DFT results

At the PBEsol level, B19 IrW (-0.75% (001) biaxial strain) shows a volume of 15 Å³ per atom. In experiments on unstrained IrW (Pmma), the volume is 14.78 Å³/atom (diffraction). At the PBEsol level, cubic lanthanum dihydride shows a volume of 15 Å³ per atom. Experiment gives it a volume of 15.09 Å³/atom (diffraction).